Calculated properties

ordered Mg0.25Cd0.25Zn0.5Se (Pm) by GGA-PBEsol → hole effective mass m_h* harmonically averaged over directions 0.294 m_0
Sr2ZrRuO6 (P4/mmm), at 2 GPa by RPBE → DOS spin polarization near E_F -51.54 %
Ti4Mo2BN (P-3m1) by GGA-PBE → cell volume per atom 13.6 A^3/atom
double perovskite BiNaCs2F6, in the Cs2NaYF6 lattice by PET-MAD-S 1.6 (machine-learned potential) (remark: without LO-TO splitting) → maximum zone-center phonon frequency (no LO-TO splitting) 460 1/cm
aluminium sulphide (R3) by GW (G0W0 from PBE) → computed minimum direct band gap 3.535 eV; vs experimental value: Al2S3 (P61): band gap = 4.1 eV
MoNb (Pm-3m) by rSCAN (remark: without LO-TO splitting) → maximum zone-center phonon frequency (no LO-TO splitting) 251 1/cm
ZnNiCaF6 (P-31c) by r²SCAN → net magnetization 0.22 μ_B/atom
InZnMn6C2 (P4/mmm) by GGA-PBE → computed bandgap 0.00 eV
WVC (P3m1) by SevenNet-l3i5 (machine-learned potential) → heat of formation -0.27 eV atom⁻¹
ordered SnSSe0.25Te0.75 (Pm) by GGA-PBE → N(E) within ~0.4 eV of E_F 0.273 states/eV per atom
NiHfGe (P4/nmm) by TPSS (remark: doubtful: it includes the strain energy of another functional's geometry) → heat of formation -0.74 eV atom⁻¹
InBAl2As4 (Pm) by r²SCAN (remark: doubtful: it includes the strain energy of another functional's geometry) → heat of formation -0.28 eV atom⁻¹
ZrTi4N5 (I4/m), -1% biaxial strain in the (001) plane by r²SCAN → N(E) within ~0.2 eV of E_F 0.402 states/eV per atom, E_strained − E_unstrained 4.474 meV atom⁻¹, mean in-plane stress σ_∥ (positive = tensile) -7.053 GPa
GeSn4C (Cm) by GGA-PBEsol → first-shell ⟨d⟩ at the Sn site 2.624 Å
gallium(III) phosphide (R-3m) by PET-OMAD-S (machine-learned potential) → incompressibility 73 GPa; vs experimental value: GaP (zincblende, F-43m): bulk modulus = 88.7 GPa
Gd2GaAlO6 (Cm) by LAK → net magnetization 1.40 μ_B/atom
YGaAl2N4 (Pm), on the lattice of InGaAl2N4 by GGA-PBEsol (remark: without LO-TO splitting) → maximum zone-center phonon frequency (no LO-TO splitting) 765 1/cm
ordered CdS0.8Se0.2 (Cm) by GGA-PBEsol → cell volume per atom 25.5 A^3/atom
ordered Sn0.5Ge0.5O2 (Cmmm), ε_biax = +1% in the (001) plane by GGA-PBE → computed minimum direct band gap 0.915 eV
SnPbCsBr5 (Fmmm) by MACE-MPA-0 (machine-learned potential) → wavenumber of the lowest-lying optical phonon at the Brillouin zone centre (negative if imaginary) -51.02 1/cm
GeSi3O8 (P2/m), -0.8% uniaxial strain along [100] by GGA-PBEsol → effective mass of electrons 0.46 m_0
CrTiZr2N4 (P2/m) by GGA-PBE → net magnetization 0.00 μ_B/atom
CoNiSi2Bi2 (R3m) by r²SCAN (remark: doubtful: it includes the strain energy of another functional's geometry) → heat of formation 0.28 eV atom⁻¹
AlInCu3O6 (R3m) by RPBE → net magnetization 0.22 μ_B/atom
ordered CdSe0.5Te0.5 (P3m1) by GGA-PBE → cell parameter a 4.535 Å, lattice parameter c 14.81 Å, mass density 5.430 g cm⁻³, average nearest-neighbor distance ⟨d_NN⟩ 2.747 Å, shortest Cd–X distance (X any atom) 2.687 Å
CdPbSe2 (I4/mcm) by GGA-PBE → wavenumber of the lowest-lying optical phonon at the Brillouin zone centre (negative if imaginary) -43.30 1/cm
NiAs-type nickel(II) telluride, +1% biaxial strain parallel to (0001), zero out-of-plane strain by MACE-MPA-0 (machine-learned potential) (remark: without LO-TO splitting) → maximum zone-center phonon frequency (no LO-TO splitting) 192 1/cm
Ni3CoSi4 (R3), ε_biax = -1.5% in the (0001) plane by GGA-PBE → cell volume per atom 11.1 A^3/atom
Pb (Fm-3m) by PET-OMAD-S (machine-learned potential) → cell volume per atom 30.1 A^3/atom; vs experimental value: volume = 30.33 Å³/atom (diffraction)
InLiBr2 (P4/mmm) by GGA-PBE → effective mass of electrons 0.33 m_0
TaVN2 (Imm2) by rSCAN (remark: doubtful: it includes the strain energy of another functional's geometry) → heat of formation -1.37 eV atom⁻¹
Ga2InN3 (P3m1) by GW (G0W0 from PBE) → computed bandgap 1.13 eV